First-principles data

Calculations on In3PAsSb (Imm2) with GGA-PBE yield a mass per unit volume of 5.160 g/cc, a mean NN distance of 2.682 Å, a lattice constant a of 4.431 Å, a unit cell dimension b of 4.431 Å, a cell parameter along the c axis of 18.75 Å and an average In-site bond length (4 nearest neighbors) of 2.714 Å.
With WC, we obtain for NaLaGe₂O₆ (I4̄2m, no. 121) a conduction-band effective mass of 0.35 m0.
Calculations on copper scandium oxide (P6̄m2, no. 187) with r²SCAN (remark: doubtful: it includes the strain energy of another functional's geometry) yield an enthalpy of formation of -2.2 eV atom⁻¹.
With GGA-PBE, we obtain for NiSi3P4 (I-42m) (at 2 GPa) a (V − V0)/V0 of -1.830 %.
With GGA-PBE, we obtain for Ir₂Co₃ (Immm, no. 71) (-0.75% biaxial strain in the (001) plane) a lattice constant a of 2.627 Å, a unit cell dimension b of 3.621 Å, a cell parameter along the c axis of 13.01 Å, a mass per unit volume of 15.06 g/cc, a mean NN distance of 2.477 Å and a shortest Co–X distance (X in the first shell) of 2.391 Å.
With PET-MAD-S 1.6 (machine-learned potential), we obtain for chalcopyrite AgAlSe2 (I-42d) (-1.5% biaxial strain in the (110) plane) a frequency of the lowest Γ-point optical mode (negative values denote imaginary frequencies) of 28.51 1/cm.
Calculations on L12 VRh₃ (+0.8% uniaxial strain along [001]) with GGA-PBEsol yield a mass per unit volume of 11.15 g/cc, a mean NN distance of 2.656 Å, a shortest V–X distance (X in the first shell) of 2.656 Å, a maximum first-shell bond length around vanadium of 2.670 Å and a mean strain normal to the load axis of -0.234 %.
Calculations on VW (R3̄m, no. 166) with GGA-PBEsol yield a calculated electronic band gap of 0.0 eV.
Calculations on Mg₃CdZn₂O₆ (Cm, no. 8) (-2% biaxial strain in the (001) plane) with GGA-PBE yield a maximum first-shell bond length around oxygen of 2.208 Å and a (001) out-of-plane strain of 2.114 %.
With GGA-PBEsol, we obtain for NbAs (I41md) (+2% biaxial strain in the (001) plane, other dimensions held) (remark: without LO-TO splitting) a maximum zone-center phonon frequency (no LO-TO splitting) of 251 1/cm. Experiment gives unstrained NbAs (non-centrosymmetric body-centred tetragonal (NbAs type), I41md) a highest zone-centre phonon of 268.2 cm⁻¹ (single crystal, 300 K, polarized micro-Raman).
Calculations on CaNi₂Ga₉ (P6/mmm, no. 191) with GGA-PBE yield an average volume per atom of 18 Å^3/atom.
Calculations on HfSiC2 (P63mc) with PET-OMAD-S (machine-learned potential) yield a Hill shear modulus of 56.51 GPa, an E_VRH of 152.5 GPa, an elastic constant C11 of 275.1 GPa, an elastic constant C12 of 103.2 GPa, an elastic constant C13 of 123.2 GPa and an elastic constant C33 of 264.4 GPa.